{"formula": "AuIn4", "sg": "C2/m", "case": "(100) surface, 12.1 Å film", "xc": "rSCAN", "remark": "doubtful: it includes the strain energy of another functional's geometry", "surface energy per unit area [J m-2]": 0.42}
{"formula": "3R-MoSe2", "case": "isolated sheet, thickness of 2 layers", "xc": "PET-OMat-S+D3(BJ) (machine-learned potential)", "cleavage energy Ecl [J m-2]": 0.56}
{"formula": "thortveitite-type Mg2As2O7", "sg": "C2/m", "case": "Si substituting for As, 1 in 6", "xc": "WC", "remark": "doubtful: it includes the strain energy of another functional's geometry", "substitutional energy [eV]": -3.49}
{"formula": "Bi", "case": "thin film exposing the (11-20) face, thickness ≈ 12 Å, Sb substituted for the outermost Bi", "xc": "DFT-HSE06", "remark": "doubtful: the step to a band edge, which was taken from another method's bands, may not hold here", "E_vac − EF [eV]": 4.68}
{"formula": "NiAs-type SnCu", "sg": "P63/mmc", "case": "(10-10) surface, 7.1 Å film", "xc": "DFT-PBEsol", "E_vac − EF [eV]": 4.27}
{"formula": "ordered InP0.6As0.4(11-20) surface", "sg": "R3m", "case": "t_film = 4.3 Å", "xc": "DFT-PBE", "conduction band minimum below the vacuum level [eV]": 3.58}
{"formula": "CsCl-type CsH", "sg": "Pm-3m", "case": "neutral vacancy on the H sublattice, 32-atom supercell", "xc": "PBE+D3(BJ)", "total magnetization of the cell [μ_B]": 1.001, "largest local magnetic moment (spin contribution) [μ_B]": 0.015}
{"formula": "Ti3W2Si3", "sg": "P63/mcm", "xc": "PET-MAD-S 1.6 (machine-learned potential)", "heat of formation [eV per atom]": -0.63}
{"formula": "W2S3Se", "sg": "Pmn21", "xc": "DFT-HSE06", "theoretical energy gap [eV]": 1.39}
{"formula": "ordered Hf0.5Zr0.5N(110) surface", "sg": "P4/mmm", "case": "t_film = 9.1 Å", "xc": "DFT-PBE", "surface energy per unit area [J m-2]": 1.46}
{"formula": "CoAu3", "sg": "Pm-3m", "xc": "PET-OMat-S (machine-learned potential)", "remark": "not the ground state", "Voigt–Reuss–Hill shear modulus [GPa]": 20.49, "Young's modulus E in the Hill approximation [GPa]": 58.48, "mixing energy relative to Au and Co in the Fm-3m structure [meV atom⁻¹]": 202.0, "Poisson's ratio from the Hill-averaged bulk and shear moduli": 0.427, "longitudinal wave velocity of the polycrystalline aggregate [km s⁻¹]": 3.136, "polycrystalline shear wave velocity [km s⁻¹]": 1.121}
{"formula": "open-framework Si (Si24)", "sg": "Cmcm", "case": "(001) surface, 6.4 Å film, hydrogen-capped", "xc": "PBE+D2", "theoretical lowest direct bandgap [eV]": 0.763, "measured": "bulk Si (Cmcm): smallest direct gap 1.51 eV (single crystal, optical absorption)"}
{"formula": "HfWO4", "sg": "Pc", "xc": "DFT-PBEsol", "average DOS within approximately ±0.4 eV of the Fermi level [states/eV per atom]": 0.343}
{"formula": "LiSbSe2", "sg": "Cm", "case": "(010) surface, 11.2 Å film", "xc": "DFT (LDA)", "average distance from each atom to its closest neighbor [Å]": 2.604, "slab thickness d between the centres of the outermost atoms [Å]": 8.431, "closest atom–atom distance [Å]": 2.515}
{"formula": "CoCu3(001) surface", "sg": "C2/c", "case": "t_film = 5.3 Å", "xc": "MACE-MPA-0 (machine-learned potential)", "surface energy per unit area [J m-2]": 1.60}
{"formula": "ordered Ga0.625Al0.375As", "sg": "P3m1", "case": "neutral As on the Al site (site 3 of 3), 48-atom supercell, elemental reference states", "xc": "DFT-r2SCAN", "formation enthalpy [eV]": 2.64}